wurtzite MgSe [P63mc] by r²SCAN -> magnetic moment 0.00 μB/atom
MgIn8 [Immm] by r2SCAN+rVV10 (remark: 46% if the elements aren't told apart) -> share of the equilibrium shape on its main form of face 29 %
SrCN2 [Pa-3], nitrogen-site vacancy (V(N)) by the study of a defect in DD-RSH-CAM (with r2SCAN+rVV10's lattice and size correction) -> anion vacancy's donor level below the conduction-band bottom, by DD-RSH-CAM 2.14 eV, defect's acceptor level by DD-RSH-CAM, above the valence-band top 5.68 eV, defect's deepest level by DD-RSH-CAM, from the nearer band edge 2.14 eV
AcSCl [Pnma] by r2SCAN+rVV10 -> density 6.05 g/cm³, energy above competing phases -1 meV/atom, cohesive energy 5.48 eV/atom
Hf8Si5P4S [Cmcm] by r²SCAN -> magnetic moment 0.00 μB/atom
tetragonal chalcocite (Cu2S) by r²SCAN -> magnetic moment 0.00 μB/atom
TlGaO2 [P21/m] by r²SCAN -> density 7.92 g/cm³, cohesive energy 4.17 eV/atom
AlN [Fm-3m] by r²SCAN -> density 4.14 g/cm³, cohesive energy 5.65 eV/atom [measured: AlN (2H, P63mc): density 3.26 g/cm³; AlN (wurtzite, P63mc): cohesive energy 5.83 eV per atom]
TlAsTeO6 [P-31c] by r²SCAN -> calculated band gap 2.52 eV
Co2NbSn [Fm-3m] by r²SCAN -> volume 14.6 Å³/atom [measured: volume 14.56 Å³/atom (diffraction)]
BiHfS3Cl [Pnma] by r2SCAN+rVV10 -> volume 26.0 Å³/atom
Rb2GdScO4 [P2/c] by HSE06 -> calculated band gap 4.78 eV
InGaO3 II by r²SCAN -> calculated least direct gap 2.46 eV [measured: InGaO3 (β-Ga2O3 type, C2/m): band gap 3.3 eV (approximate)]
Mn2W3N5 [P-6m2], neutral N vacancy by r²SCAN -> change of the net moment by a vacancy 0.01 μB
Cs2HfW2TeO12 [C2/m] by HSE06 -> volume 15.5 Å³/atom
Ti9N11 [P4/mmm] by r²SCAN -> mean surface energy of the equilibrium shape 0.89 J/m², share of the equilibrium shape on its main form of face 55 %, flatness of the equilibrium shape 2.48, elongation of the equilibrium shape 1, sphericity of the equilibrium shape 0.74, formation energy of a 5 nm particle -1.620 eV per atom
MgZnHfS4 [P4122] by r2SCAN+rVV10 -> formation energy -1.51 eV/atom
Al34(NH)4(NH2)N31 [Cm] by HSE06 -> calculated least direct gap 5.10 eV
Cu3GaAl10O18 [P1] by r²SCAN -> volume 9.7 Å³/atom
Ra2CePtO6 [P-3m1] by r2SCAN+U -> volume 16.0 Å³/atom
MoSi2O7 [Cc] by r²SCAN -> formation energy -2.60 eV/atom
Al3Cr4TiO12 [R3] by r²SCAN -> volume 9.3 Å³/atom
PdTeSe [P3m1] by r2SCAN+rVV10 -> bulk modulus 68 GPa
BaNiCu4 [P-6m2] by r²SCAN -> bulk modulus 89 GPa
LiBaP [P-6m2] by HSE06 -> volume 25.1 Å³/atom
TlBi2B5O12 [Pnma], (001) surface by HSE06, with the vacuum from r2SCAN+rVV10 -> electron affinity by HSE06 at the most stable face 4.83 eV
NaAgCl2 [R-3m], (10-14) surface by r²SCAN -> ionization potential 5.93 eV
NiPd3Si4 [P21/m] by r²SCAN -> shear modulus 70 GPa, Young's modulus 185 GPa
AlAsO4 [I41md] by r2SCAN+rVV10 -> magnetic moment 0.00 μB/atom
TlZn2RhSe4 [P3m1] by HSE06 -> magnetic moment 0.00 μB/atom
FeCo2Al4 [I4/mmm] by r²SCAN -> mean energy of a set of vacancies 1.34 eV
Cu11O3 [I-4m2] by r²SCAN (remark: the magnetic order is undecided) -> magnetic moment 0.02 μB/atom